DFT results

| crystal | symmetry | case | theory | theoretical band gap [eV] | experiment |
|---|---|---|---|---|---|
| brucite MgH2O2 | P-3m1 | - | GW (G0W0 from LDA) | 7.61 | - |
| alpha-Zr₂N₂S | - | - | r2SCAN | 0.90 | Zr2N2S (P63/mmc): optical gap 2.9 eV (film, nanostructure, 99 nm, ellipsometry) |
| zinc selenide | - | at 4 gigapascals | HSE06@PBE | 2.66 | ZnSe (F-43m) at ambient pressure: band gap 2.8 eV (bulk) |
| hexagonal platinum monogermanide | P6₃/mmc, no. 194 | - | LDA | 0.00 | PtGe (B31, Pnma): band gap 0 eV (a metal, no gap) |